Simulation summary

Formula	Symmetry	Case	Method	Result	expt.
Fe₃Co₅	P4/mmm, no. 123	double counting: fixed, kelvin: 600	r2SCAN+DMFT at 600 K with a fixed double counting, paramagnetic	charge gap of the paramagnetic DMFT solution 0.0 eV; largest long-lived local moment along one axis in paramagnetic DMFT 2.30 μ_B; largest single-axis instantaneous local moment from dynamical mean-field theory 2.61 μ_B	-
Mn23B6	Fm-3m	double counting: fixed, bands: r2scan, kelvin: 600	r2SCAN+DMFT at 600 K with a fixed double counting, paramagnetic	charge gap of the paramagnetic DMFT solution 0.0 eV; long-time local moment from DMFT 3.08 μ_B; DMFT local moment μ_loc (instantaneous) 3.38 μ_B	-
Y2Mn3Si	R-3m	double counting: fixed, kelvin: 600	r2SCAN+DMFT at 600 K with a fixed double counting, paramagnetic	charge gap of the paramagnetic DMFT solution 0.0 eV; largest long-lived local moment along one axis in paramagnetic DMFT 2.67 μ_B; largest single-axis instantaneous local moment from dynamical mean-field theory 3.11 μ_B	-
YFeSiH	P4/nmm	double counting: fixed, bands: pbesol, kelvin: 600	PBEsol+DMFT at 600 K with a fixed double counting, paramagnetic	charge gap of the paramagnetic DMFT solution 0.0 eV; DMFT mass enhancement 1/Z 2.00; Sommerfeld constant per formula unit calculated within DMFT 17.2 mJ/(mol K²); largest long-lived local moment along one axis in paramagnetic DMFT 0.90 μ_B; largest single-axis instantaneous local moment from dynamical mean-field theory 1.94 μ_B	-
Nb5Si3	P63/mcm	-	PBEsol+DMFT at 600 K with a fixed double counting, paramagnetic	charge gap of the paramagnetic DMFT solution 0.0 eV; DMFT mass enhancement 1/Z 1.12; Sommerfeld constant per formula unit calculated within DMFT 11.1 mJ/(mol K²); largest single-axis instantaneous local moment from dynamical mean-field theory 1.74 μ_B; largest long-lived local moment along one axis in paramagnetic DMFT 0.12 μ_B	Nb5Si3 (I4/mcm): band gap 0 eV (metallic, no gap)
CaMgCoNi₃	R3m, no. 160	double counting: fixed, bands: r2scan, kelvin: 600	r2SCAN+DMFT at 600 K with a fixed double counting, paramagnetic	charge gap of the paramagnetic DMFT solution 0.0 eV; largest long-lived local moment along one axis in paramagnetic DMFT 0.53 μ_B; largest single-axis instantaneous local moment from dynamical mean-field theory 1.42 μ_B	-
BaLaV₄As₄	P4/mmm, no. 123	u: 6.1, j: 0.8, double counting: fixed, bands: pbesol, kelvin: 750	PBEsol+DMFT at 750 K with U = 6.1 eV, J = 0.8 eV and a fixed double counting, paramagnetic	charge gap of the paramagnetic DMFT solution 0.0 eV; DMFT mass enhancement 1/Z 2.39; Sommerfeld constant per formula unit calculated within DMFT 53.2 mJ/(mol K²); largest long-lived local moment along one axis in paramagnetic DMFT 1.29 μ_B; largest single-axis instantaneous local moment from dynamical mean-field theory 2.34 μ_B	-
Hf2ZrNi9	P63/mmc	double counting: fixed, bands: pbesol, kelvin: 600	PBEsol+DMFT at 600 K with a fixed double counting, paramagnetic	charge gap of the paramagnetic DMFT solution 0.0 eV; DMFT mass enhancement 1/Z 1.19; Sommerfeld constant per formula unit calculated within DMFT 10.8 mJ/(mol K²); largest long-lived local moment along one axis in paramagnetic DMFT 0.03 μ_B; largest single-axis instantaneous local moment from dynamical mean-field theory 1.02 μ_B	-
CuNi3V4Te8	Pm	double counting: fixed, bands: pbesol, kelvin: 600	PBEsol+DMFT at 600 K with a fixed double counting, paramagnetic	charge gap of the paramagnetic DMFT solution 0.0 eV; DMFT mass enhancement 1/Z 2.00; Sommerfeld constant per formula unit calculated within DMFT 58.7 mJ/(mol K²); largest long-lived local moment along one axis in paramagnetic DMFT 1.00 μ_B; largest single-axis instantaneous local moment from dynamical mean-field theory 2.18 μ_B	-
ScHf₂TiFe₄Sn₄	Pm, no. 6	j: 0.7, double counting: fixed, bands: r2scan, kelvin: 600	r2SCAN+DMFT at 600 K with J = 0.7 eV and a fixed double counting, paramagnetic	charge gap of the paramagnetic DMFT solution 0.0 eV; largest long-lived local moment along one axis in paramagnetic DMFT 0.97 μ_B; largest single-axis instantaneous local moment from dynamical mean-field theory 1.96 μ_B	-
MgCoCu	Imma, no. 74	double counting: fixed, bands: pbesol, kelvin: 600	PBEsol+DMFT at 600 K with a fixed double counting, paramagnetic	charge gap of the paramagnetic DMFT solution 0.0 eV; DMFT mass enhancement 1/Z 1.98; Sommerfeld constant per formula unit calculated within DMFT 22.2 mJ/(mol K²); largest long-lived local moment along one axis in paramagnetic DMFT 0.68 μ_B; largest single-axis instantaneous local moment from dynamical mean-field theory 1.47 μ_B	-
ZrTaNb4Mn9Sn5	I-4	double counting: fixed, bands: r2scan, kelvin: 600	r2SCAN+DMFT at 600 K with a fixed double counting, paramagnetic	charge gap of the paramagnetic DMFT solution 0.0 eV; largest long-lived local moment along one axis in paramagnetic DMFT 1.15 μ_B; largest single-axis instantaneous local moment from dynamical mean-field theory 2.36 μ_B	-
YCo₄Si₂	P4₂/mnm, no. 136	double counting: fixed, bands: r2scan, kelvin: 600	r2SCAN+DMFT at 600 K with a fixed double counting, paramagnetic	charge gap of the paramagnetic DMFT solution 0.0 eV; DMFT mass enhancement 1/Z 1.40; Sommerfeld constant per formula unit calculated within DMFT 19.6 mJ/(mol K²); largest long-lived local moment along one axis in paramagnetic DMFT 0.20 μ_B; largest single-axis instantaneous local moment from dynamical mean-field theory 1.42 μ_B	-
ZrTiCr2As2	Pmc21	double counting: fixed, bands: pbesol, kelvin: 600	PBEsol+DMFT at 600 K with a fixed double counting, paramagnetic	charge gap of the paramagnetic DMFT solution 0.0 eV; DMFT mass enhancement 1/Z 3.56; Sommerfeld constant per formula unit calculated within DMFT 67.1 mJ/(mol K²); long-time local moment from DMFT 1.96 μ_B; DMFT local moment μ_loc (instantaneous) 2.76 μ_B	-
La₃Co₈Tl₂	P-3m1, no. 164	double counting: fixed, bands: r2scan, kelvin: 600	r2SCAN+DMFT at 600 K with a fixed double counting, paramagnetic	charge gap of the paramagnetic DMFT solution 0.0 eV; largest long-lived local moment along one axis in paramagnetic DMFT 0.62 μ_B; largest single-axis instantaneous local moment from dynamical mean-field theory 1.52 μ_B	-
TaMn	P4/nmm, no. 129	-	r2SCAN+DMFT at 600 K with a fixed double counting, paramagnetic	charge gap of the paramagnetic DMFT solution 0.0 eV; largest single-axis instantaneous local moment from dynamical mean-field theory 2.08 μ_B; largest long-lived local moment along one axis in paramagnetic DMFT 0.69 μ_B	-
Ni₃Mo₈N₁₂	P312, no. 149	-	r2SCAN+DMFT at 600 K with a fixed double counting, paramagnetic	charge gap of the paramagnetic DMFT solution 0.0 eV; largest single-axis instantaneous local moment from dynamical mean-field theory 2.04 μ_B; largest long-lived local moment along one axis in paramagnetic DMFT 1.39 μ_B	-
Mg₄Sc₅Ti₃S₁₆	R-3m, no. 166	double counting: fixed, bands: r2scan, kelvin: 600	r2SCAN+DMFT at 600 K with a fixed double counting, paramagnetic	charge gap of the paramagnetic DMFT solution 0.0 eV; largest long-lived local moment along one axis in paramagnetic DMFT 0.85 μ_B; largest single-axis instantaneous local moment from dynamical mean-field theory 1.50 μ_B	-
Cu₂FeAlTe₄	P-4m2, no. 115	double counting: fixed, kelvin: 600	r2SCAN+DMFT at 600 K with a fixed double counting, paramagnetic	charge gap of the paramagnetic DMFT solution 0.0 eV	-
Nb10V14GaSn7H2	Cmmm	double counting: fixed, bands: pbesol, kelvin: 600	PBEsol+DMFT at 600 K with a fixed double counting, paramagnetic	charge gap of the paramagnetic DMFT solution 0.0 eV; DMFT mass enhancement 1/Z 1.50; Sommerfeld constant per formula unit calculated within DMFT 178.7 mJ/(mol K²); largest long-lived local moment along one axis in paramagnetic DMFT 0.76 μ_B; largest single-axis instantaneous local moment from dynamical mean-field theory 2.10 μ_B	-
K4MgTi4Te9	P3m1	double counting: fixed, kelvin: 600	PBEsol+DMFT at 600 K with a fixed double counting, paramagnetic	charge gap of the paramagnetic DMFT solution 0.0 eV; DMFT mass enhancement 1/Z 2.20; Sommerfeld constant per formula unit calculated within DMFT 157.6 mJ/(mol K²); largest long-lived local moment along one axis in paramagnetic DMFT 0.90 μ_B; largest single-axis instantaneous local moment from dynamical mean-field theory 1.67 μ_B	-
Mn₂GaN	P6₃/mmc, no. 194	double counting: following, bands: r2scan, kelvin: 600	r2SCAN+DMFT at 600 K, paramagnetic	charge gap of the paramagnetic DMFT solution 0.0 eV; largest long-lived local moment along one axis in paramagnetic DMFT 1.25 μ_B; largest single-axis instantaneous local moment from dynamical mean-field theory 2.30 μ_B	-
FeTe2	C2/m	double counting: fixed, bands: r2scan, kelvin: 600	r2SCAN+DMFT at 600 K with a fixed double counting, paramagnetic	charge gap of the paramagnetic DMFT solution 0.0 eV	FeTe2 (Pnnm): band gap 0.35 eV (electrical transport)
Y₂MgCo₅Ni₄	R3m, no. 160	double counting: fixed, bands: pbesol, kelvin: 600	PBEsol+DMFT at 600 K with a fixed double counting, paramagnetic	charge gap of the paramagnetic DMFT solution 0.0 eV; DMFT mass enhancement 1/Z 2.11; Sommerfeld constant per formula unit calculated within DMFT 106.1 mJ/(mol K²); largest long-lived local moment along one axis in paramagnetic DMFT 0.84 μ_B; largest single-axis instantaneous local moment from dynamical mean-field theory 1.58 μ_B	-